Computed values

According to WC, Pb4SnS4Te (R3m) has a calculated smallest direct gap of 0.225 eV.

According to DFT (PBEsol), the (100) surface of MgH2OCl2 (Pnma) (4.4 Å film) has a calculated smallest direct gap of 5.052 eV.

According to HSE06 hybrid DFT, a (10-10)-oriented film of NaSrBi (thickness: approx. 7 Å, indexing: ordered cell) has a calculated smallest direct gap of 0.556 eV.

According to r2SCAN meta-GGA, trigonal RaGaAs (P3m1) has a calculated smallest direct gap of 0.783 eV.

According to HSE06 hybrid DFT, tetragonal CaPdBN(100) (P4/nmm) (thickness t = 13.1 Å) has a calculated smallest direct gap of 0.398 eV.

According to HSE06 hybrid DFT, Ba2Zn2O2SeTe (P3m1) has a calculated smallest direct gap of 1.927 eV.

At the r2SCAN meta-GGA level, the (010) surface of MgZnO2 (Pmc21) (11.2 Å film) shows a calculated smallest direct gap of 2.184 eV. In the lab, MgZnO2 (alloy, P63mc) shows a band gap of 4.5 eV (film).

At the HSE06 hybrid DFT level, trigonal InAlSbAs (P3m1) shows a calculated smallest direct gap of 0.651 eV.

According to r2SCAN meta-GGA, the (100) surface of Al2S3 (C2/m) (22.3 Å film) has a calculated smallest direct gap of 2.124 eV. In experiments on bulk Al2S3 (P61), the band gap is 4.1 eV.

According to DFT-LDA, rhombohedral Sr2AsI (R-3m) has a calculated smallest direct gap of 1.557 eV.

At the HSE06 hybrid DFT level, a (001)-oriented film of RbNaMgO2 (around 9 Å in thickness, indices relative to the ordered structure's axes, outermost Rb exchanged for K) shows a calculated smallest direct gap of 3.012 eV.

According to HISS, a sheet of WSSe (Pnma) (3 layers) has a calculated smallest direct gap of 2.165 eV and a hole mass (harmonic mean over directions) of 0.748 m_e. Measurements on WSSe (alloy, P63/mmc) find an optical gap of 1.77 eV (1 layer, micro-photoluminescence peak).

According to HISS, monoclinic ScIn2GaN4(010) (Cm) (thickness t = 8.0 Å) has a calculated smallest direct gap of 0.629 eV.

At the SG4 level, the (100) surface of Mg5S4Se (I4/mmm) (5.6 Å film) (remark: doubtful: the gap is so narrow that the bands may be crossed or inverted) shows a calculated smallest direct gap of 0.037 eV.

According to HSE06 hybrid DFT, monoclinic PbSnSSe(010) (Cm) (thickness t = 8.5 Å) has a calculated smallest direct gap of 1.676 eV.

At the HSEsol level, monoclinic BaCuBiSe3(010) (P2_1/m) (thickness t = 10.4 Å) shows a calculated smallest direct gap of 1.587 eV.